Calculated properties

Formula, Space group, Case, Theory, Remark, Result, measured
BeCoRe (121), Imma, -, r2SCAN, -, surface energy 3.2 J/m2, -
Ce3OsSi (113), Fmmm, -, r2SCAN, -, work function 2.8 eV, -
CoInSn, Pnma, -, r2SCAN, -, formation energy 0.1 eV/atom, -
TiTa2O6, C2/m, (10-1) surface, r2SCAN, -, work function 4.2 eV, -
Sr(H2PO2)2 (strontium phosphinate), C2/c, -, r2SCAN+rVV10, -, shear modulus 16 GPa; Young's modulus 38 GPa, -
Al2MgTe4, I-4, -, HSE06, -, theoretical least direct gap 2.98 eV, -
K2FeO4 (dipotassium ferrate), Pnma, -, r2SCAN+U, the magnetic order is undecided, largest atomic moment 1.42 μB; magnetisation 0.00 T; lead of parallel spins over the best other order -1 meV per magnetic atom, -
ordered TiIn0.8Al0.2, P4/mmm, -, PBEsol, -, magnetic moment 0.0 μB/atom, -
AgCuIn2S4, I-42m, -, HSE06, -, magnetic moment 0.0 μB/atom, -
Ca2RuIrO6, P21/c, -, HSE06, -, theoretical band gap 0.7 eV, -
C2GaHf3, P63/mmc, -, r2SCAN, -, shear modulus 130 GPa; Young's modulus 311 GPa, -
MoO6V3, R3, "double counting: fixed, bands: r2scan, kelvin: 600", "r2SCAN+DMFT at 600 K with a fixed double counting, paramagnetic", -, paramagnet's gap by DMFT 0.0 eV; paramagnet's largest lasting local moment along one axis by DMFT 1.86 μB; largest instantaneous local moment along one axis by DMFT 2.27 μB, -
Ag2BaO2, P-3m1, -, r2SCAN, -, volume 17 Å³/atom, -
Ba2Cs2O3, R-3m, -, HSE06, -, theoretical least direct gap 2.92 eV, -
CsCu3Lu2Se5, Cmcm, -, r2SCAN+rVV10, -, magnetic moment 0.0 μB/atom, -
GeMnSc, P-62m, -, r2SCAN, -, magnetic moment 0.0 μB/atom, -
Al2Hf6Ni (21-30), P-62m, no spin, r2SCAN, -, surface energy 2.1 J/m2, -
chalcopyrite BeSnAs2, I-42d, -, HSE06, -, theoretical band gap 1.3 eV, -
wurtzite gallium monoarsenide, -, -, r2SCAN+rVV10, -, density 5.34 g/cm³; energy above competing phases 12 meV/atom; cohesive energy 3.48 eV/atom, "GaAs (F-43m): cohesive energy 3.26 eV per atom; GaAs (zincblende, F-43m): density 5.32 g/cm³ (300 K)"
Cd2MnTe3, P3m1, -, r2SCAN, -, shear strain at the peak stress 32 %; ideal shear strength of the (001) planes along a 2.07 GPa, -
Ba3O8Ta2, R-3m, -, HSE06, -, theoretical least direct gap 6.10 eV; density 6.54 g/cm³; energy above competing phases 42 meV/atom, -
SrFeSbO5, C2/c, -, HSE06, -, volume 14 Å³/atom, -
La3Ga3Al2SnO14, P321, pH: 7, "a Pourbaix diagram (r2SCAN, with tabulated energies of ions and oxides)", -, "driving force to decompose in water at pH 7 and 1.23 V 0.08 eV per atom; share of its atoms other than O and H that dissolve or leave as gas at pH 7 and 1.23 V 33 %; volume of the solids with oxygen that it turns into at pH 7 and 1.23 V, over its own 0.7", -
LiH2PO4 (monolithium phosphate), Pna21, -, r2SCAN, -, magnetic moment 0.0 μB/atom, -
Ba3Ca2N6Si2, C2/c, -, r2SCAN+rVV10, -, bulk modulus 87 GPa, -
GaMg2N4P, Pmn21, -, r2SCAN+rVV10, -, bulk modulus 173 GPa, -
Ca2Mn3O8, C2/m, -, r2SCAN+U, the magnetic order is undecided, largest atomic moment 2.64 μB; magnetisation 0.70 T; lead of parallel spins over the best other order 0.0 meV per magnetic atom, "ordered moment 2.5 μB (for Mn, give or take 0.2, the larger of two Mn sites' moments, at 4 K, by neutron diffraction, on a powder)"
Li2CaI4, Cmmm, -, diffusion Monte Carlo on cohesion (with LDA's fixed nodes), -, cohesive energy by diffusion Monte Carlo 3.10 eV per atom, -
TiV3, P4/nmm, -, r2SCAN, -, shear modulus 49 GPa; Young's modulus 129 GPa, -
La12Ni6Te (100), Im-3, no spin, r2SCAN, -, work function 2.9 eV, -
VO(SeO3) (vanadyl selenite), P21/c, -, r2SCAN+U, the magnetic order is undecided, magnetic moment 0.2 μB/atom, -
ordered ZnSe0.875S0.125, F-43m, -, r2SCAN+rVV10, -, shear modulus 30 GPa; Young's modulus 79 GPa, -